Calculated properties

We ran rev-vdW-DF2 on Al₃B₅N₈ (Imm2) and found that its lattice parameter along the a axis is 2.703 Å, its lattice parameter b is 24.82 Å, its unit-cell parameter c is 4.848 Å, its density is 2.522 g/cm³ and its mean nearest-neighbor separation is 1.523 Å.
When K₂WO₄ (C2/m) is calculated with MACE-MPA-0 (machine-learned potential), the mean atomic volume is 19.8 Å³ per atom. In experiments on K2WO4 (C2/m), the volume is 18.36 Å³/atom (diffraction).
When TaN (P6₃/mmc) is calculated with DFT (PBEsol), the formation energy per atom is -1.12 eV/atom. Experimentally, TaN (hexagonal) has a formation enthalpy of -251 kJ/mol, or -1.3 eV/atom (298 K).
When Ge₂VSbTe₅ (P3m1) ((0001) biaxial strain, ε = +1.6%) is calculated with rev-vdW-DF2, the net magnetization is 0.23 μ_B/atom.
We ran DFT (PBEsol) on Hf2Ag (I4/mmm) and found that its formation energy per atom is -0.14 eV/atom.
We ran DFT-LDA on ordered Cd₀.₅Hg₂.₅Sb₂ (P-42m) (remark: doubtful: it includes the strain energy of another functional's geometry) and found that its formation energy per atom is 0.22 eV/atom.
We ran DFT (PBEsol) on C54 TiSi₂ and found that its mean atomic volume is 13.8 Å³ per atom. Measurements on it find a volume of 14.14 Å³/atom (diffraction).
When KScZr2O6 (I-42m) is calculated with DFT (PBEsol), the directionally averaged hole effective mass (harmonic mean) is 1.239 m_0.
We ran GW (G0W0@PBEsol) on GaAlAs2 (P3m1) (at 0.5 GPa) and found that its calculated direct gap Eg,dir is 1.319 eV.
When a 2D slab of MoS₂ (uniaxially strained in-plane by -0.8%, normal to a shortest lattice vector) is calculated with DFT (PBE), the CBM depth below vacuum is 4.25 eV.
We ran PBE+U on CdV₂As₂O₁₀ (Fdd2) and found that its mean atomic volume is 12.4 Å³ per atom.
We ran AM05 on TiSiO₄ (P2) (remark: doubtful) and found that its electron band mass is 5.79 m_0.